Computed values

MgZnO$_{2}$ (P3m1), under an applied pressure of 16 GPa | GW (G₀W₀@PBE) | calculated smallest direct gap 4.106 eV [measured: MgZnO2 (alloy, P63mc): band gap 4.5 eV (film)]
ZnHgBr$_{4}$, nanosheet, ε$_{biax}$ = +3.6% in plane | SCAN | calculated band gap 2.2 eV
In$_{2}$SeS (P$\bar{6}$m2) | DFT-LDA | formation energy -0.6 eV per atom
Pt$_{3}$PdGeSi$_{3}$ (Pm), (001) biaxial strain, ε = +1.6% | r2SCAN meta-GGA | volume 16 Å³ per atom
Sn$_{4}$SeTe$_{3}$ (P4/mmm), (001) biaxial strain, ε = -1.5% | GGA-PBEsol (remark: without LO-TO splitting) | highest zone-center phonon frequency 114 cm⁻¹
MnCoNi$_{6}$ (P4/mmm), (001) biaxial strain, ε = -0.8% | MEAM (force field) | energy relative to the unstrained cell 1.076 meV/atom | mean in-plane stress, positive in tension -1.931 GPa
In3AlP3As (P3m1), +1.5% uniaxial strain along [0001] | PET-OMat-S (machine-learned potential) | volume 26 Å³ per atom
BaSr$_{2}$Sn$_{3}$O$_{9}$ (P4/mmm), at the lattice parameters of BaSr$_{2}$Ti$_{3}$O$_{9}$ | GGA-PBE | calculated smallest direct gap 3.361 eV
AlCo$_{2}$Ni (P2$_{1}$/m) | PET-OMat-S (machine-learned potential) | volume 11 Å³ per atom
GeSi$_{3}$O$_{8}$ (Cmmm), (010) biaxial strain, ε = -3% | rigid-ion Morse (force field) | volume 8 Å³ per atom
TaTe$_{4}$ (tantalum tetratelluride) (P4/mcc) | GGA-PBE | volume 31 Å³ per atom [measured: TaTe4 (P4cc): volume 28.89 Å³/atom (diffraction)]
franklinite (zinc ferrite), ferromagnetic order | GGA-PBEsol | formation energy -1.3 eV per atom [measured: ZnFe2O4 (franklinite, Fd-3m): formation enthalpy -1188.1 kJ/mol (298.15 K)]
W2MoO9 (P-3m1) | CHGNet 0.3.0 (machine-learned potential) (remark: without LO-TO splitting) | highest zone-center phonon frequency 967 cm⁻¹
Mo$_{3}$TaCo$_{12}$ (R$\bar{3}$m) | DFT-LDA (remark: doubtful) | lattice constant c 24.41 Å
TiMoN$_{2}$ (P$\bar{6}$m2), ε_[1$\bar{1}$00] = -2.4%, uniaxial | GGA-PBE | mean transverse strain 0.666 %
Ag$_{3}$CuAl$_{8}$ (C222) | r2SCAN meta-GGA (remark: doubtful) | density of states within about 0.4 eV of the Fermi level 0.279 states/eV per atom